Simulation summary

Ta2WMoP4 (Amm2) was studied in DFT (r2SCAN), where its lattice parameter a equals 3.275 angstrom, its b lattice parameter equals 6.487 angstrom, its c-axis length equals 11.36 angstrom, its ρ_calc equals 10.53 g/cc and its avg. NN distance r_NN equals 2.483 angstrom. When unstrained GaSe (P63/mmc) is measured, the smallest direct gap is 1.97 eV (powder, diffuse reflectance). β-GaSe (P63/mmc) (-1% biaxial strain in the (10-10) plane) was studied in HSE06+D3, where its computed lowest direct bandgap equals 1.951 eV. Within DFT (PBEsol), Be2ZnCdSe4 (Pm) is found to have a low-frequency dielectric constant of 9.6. Within DFT (PBEsol), SrPt2SiAl (I-4m2) (using the SrPt2GaAl cell parameters) is found to have a resistivity ρ at 300 K of 18.9 micro-ohm cm. BSi2As (I-42d) ((001) biaxial strain, ε = +1.5%) was studied in DFT (r2SCAN), where its strain energy per atom equals 5.260 meV atom⁻¹ and its average of the two in-plane principal stresses (tension taken as positive) equals 3.373 GPa. ScZn2 (Cmmm) was studied in HSEsol (remark: doubtful: it includes the strain energy of another functional's geometry), where its energy relative to the P6/mmm phase equals 1.26 meV atom⁻¹. Ge8SSe6Te (Cmmm) was studied in DFT (PBEsol), where its volume equals 21.7 Å³ per atom. Al7P2As5 (R3m) was studied in DFT (PBEsol), where its computed lowest direct bandgap equals 2.062 eV. Within DFT (r2SCAN), MgAg2SnS4 (P-42m) is found to have an electron band mass of 0.20 mₑ. LiAgGa2Te4 (I-42m) was studied in r2SCAN+D3(BJ) (remark: doubtful: it includes the strain energy of another functional's geometry), where its enthalpy of formation equals -0.49 eV per atom. Within PBEsol+D3(BJ), Cs2Na3AgF6 (C2) (remark: doubtful: it includes the strain energy of another functional's geometry) is found to have an enthalpy of formation of -2.42 eV per atom. Within DFT (r2SCAN), SrMgZnGa2 (I-4m2) is found to have a volume of 21.9 Å³ per atom.